Simulation summary

ZrMo2N3 (No. 182) (+2.4% biaxial strain parallel to (11-20), zero out-of-plane strain) was studied in r²SCAN, where its theoretical band-gap energy equals 0.00 eV.

Within MACE-MPA-0 (machine-learned potential), hcp Ni (P63/mmc) is found to have an E − E_bcc of -70.34 meV atom⁻¹.

orthorhombic perovskite strontium stannate (No. 62) was studied in PBE+D3, where its average volume per atom equals 13.6 A^3/atom. Measurements on it find a volume of 13.13 Å³/atom (diffraction).

Ga2AlAs3 (No. 44) was studied in PBE+D3(BJ), where its theoretical direct band gap equals 0.949 eV.